First-principles data

Formula & Symmetry & Case & Functional & Theoretical E$_{gap}$ [eV] & measured \\
\hline
1T-SnSe2 & P-3m1 & -1.5% uniaxial strain along [1-100] & HSE06@PBE & 0.85 & SnSe2 (P-3m1): band gap = 1.0 eV (n-type) \\
nitratine (NaNO3) & R-3c & - & PBE & 2.79 & - \\
HfZr2NbO8 & P-4m2 & at 4 GPa & PBE & 0.00 & - \\
Ga$_4$Se$_3$S & P3m1, no. 156 & [1$\bar{1}$00] axis strained by +2%, remaining dimensions unchanged & PBEsol+D3(BJ) & 0.67 & - \\
BC8 C & - & - & PBE0 & 4.32 & C (diamond, Fd-3m): band gap = 5.6 eV (0 K) \\
BiSbSTe$_2$ & R3m, no. 160 & - & PBEsol+D3(BJ) & 0.28 & - \\
vanadium tungsten molybdenum telluride (V$_2$WMoTe$_8$) & Pmm2, no. 25 & biaxially strained by +1.5% in the (010) plane, cell otherwise fixed & rev-vdW-DF2 & 0.00 & - \\
FeTaO2Se2 & P2/m & -0.75% uniaxial strain along [001] & PBEsol & 0.00 & - \\
Cs$_6$OI$_4$ & R$\bar{3}$c, no. 167 & - & PBE & 1.87 & - \\
yttrium tantalum oxide (YTaO$_4$) & P2/c, no. 13 & - & r2SCAN+rVV10 & 4.58 & optical gap = 5.1 eV (at an unstated temperature, from absorption and luminescence, on a powder) \\
Zr$_3$Si$_3$N$_8$ & R$\bar{3}$m, no. 166 & - & PBE & 1.07 & - \\
barium zinc silicide (BaZn$_4$Si$_3$) & P4/mmm, no. 123 & - & LDA & 0.00 & - \\